Simulation summary

Ba3OsN3 in P63/m
functional: r2SCAN shifted to the HSE06 gap
computed onset above band gap: 0.05 eV
onset of direct absorption at 10 per μm: 0.61 eV
direct absorption at 589 nm: 12 per μm
efficiency of an ideal solar cell 0.5 μm thick by direct absorption: 13.9 %

CaMn6P4 in P-6m2
functional: HSE06
computed band gap: 0.0 eV

Ba4Gd2Cd3S10 in Cmc2_1
functional: r2SCAN+rVV10
electron mass (along a): 0.37 m_e
electron mass (along c): 0.56 m_e
electron mass (along b): 1.2 m_e

CuScTe2 in C2/m
functional: HSE06
computed least direct gap: 0.88 eV
computed band gap with spin-orbit coupling: 0.48 eV
computed least direct gap with spin-orbit coupling: 0.63 eV

V2Pd9Ga in P4/mmm
functional: r²SCAN
nearest neighbours (V–Pd): 2.69 Å
nearest neighbours (Pd–Ga): 2.73 Å
nearest neighbours (Pd–Pd): 2.73 Å

Sc2GaAl3 in Pmm2
functional: r²SCAN
bulk modulus: 91 GPa

Sr4N2ICl in R-3m
functional: r2SCAN+rVV10
computed band gap: 2.2 eV

Mg18Al11 in Cm
functional: r²SCAN
electrons outside the atoms per formula unit: 0.98

Sc2ZrTiN4 in P2/m
functional: r²SCAN
field gradient Vzz (Zr): 0.40 ×10²¹ V/m²
field gradient's asymmetry (Zr): 0.97
quadrupole coupling size (Zr): 1.72 MHz
highest NQR line (Zr): 0.457 MHz
field gradient Vzz (Ti): -0.61 ×10²¹ V/m²
field gradient's asymmetry (Ti): 0.63

SrSi7P10 in P1
functional: r²SCAN
elastic constant (C44): 42.7 GPa
elastic constant (C55): 27.0 GPa
elastic constant (C66): 38.7 GPa
elastic constant (C14): -4.6 GPa
elastic constant (C15): -7.7 GPa
elastic constant (C16): -5.6 GPa

SrSb3Se6 in P2_1/m
functional: r2SCAN+rVV10
resistivity times mean free path along worst axis: 234 ×10⁻¹⁶ Ω m²

LiC5H3O2N4·2H2O in P1
functional: r2SCAN+rVV10
volume: 9 Å³ per atom
expt.: volume = 9.40 Å³/atom (293 K, diffraction)

Fr2USe4 in I4/mmm
functional: r2SCAN+rVV10
electron mass (in the ab plane): 1.8 m_e

KLiZnP2O7 in Pmc2_1
functional: r²SCAN
mean Bader basin volume (K): 21.9 Å³
mean Bader basin volume (Li): 3.0 Å³
mean Bader basin volume (Zn): 10.8 Å³
mean Bader basin volume (P): 2.9 Å³
mean Bader basin volume (O): 17.0 Å³

Ni8FeS8 in Fm-3m
functional: r²SCAN
largest spin moment within a sphere: 3.01 μB

AuCr2Te4 in Fd-3m
functional: r2SCAN+rVV10
electrons per atom (filled shells, Te 5p): 4.4
band centre from the Fermi level (filled shells, Te 5p): -2.88 eV

La3Co7Ni2 in R-3m
functional: r²SCAN
shear modulus: 33.9 GPa
Young's modulus: 91.7 GPa
Poisson ratio: 0.35
density: 8.42 g/cm³
hydrostatic bulk modulus: 103 GPa
universal anisotropy index: 0.63

Ti2VIr in P42/mmc
functional: r²SCAN
quadrupole coupling size (V): 1.93 MHz
highest NQR line (V): 0.414 MHz

MgPt3Si2 in C2/m
functional: r²SCAN
states at the Fermi level: 0.28 per eV per atom

Ra2CeIrO6 in Fm-3m
functional: HSE06
computed least direct gap: 1.36 eV

CaZnIrO5 in C2/c
functional: r²SCAN
energy above hull: 42 meV/atom
cohesive energy: 4.71 eV/atom
density: 6.36 g/cm³
formation energy with spin-orbit coupling: -1.614 eV/atom

CsPbRhCl6 in P312
functional: r2SCAN+rVV10
electron density of states mass: 10 m_e
effective density of conduction states at 300 K: 8.4e+20 per cm³
distance to the next conduction band: 0.04 eV
hole mass: 15 m_e
hole density of states mass: 10 m_e
effective density of valence states at 300 K: 8.5e+20 per cm³

RbCdSbBr6 in P312
functional: r2SCAN+rVV10
field gradient Vzz (Rb): -1.07 ×10²¹ V/m²
field gradient's asymmetry (Rb): 0.00
quadrupole coupling size (Rb): 3.45 MHz
highest NQR line (Rb): 1.72 MHz
field gradient Vzz (Cd): -0.34 ×10²¹ V/m²
field gradient's asymmetry (Cd): 0.00

ScZrZn6 in P-6m2
functional: r²SCAN
absorption of a small sphere in water (400 to 700 nm): 18 μm²/μm³
absorption of a small sphere in water (700 to 1350 nm): 5.2 μm²/μm³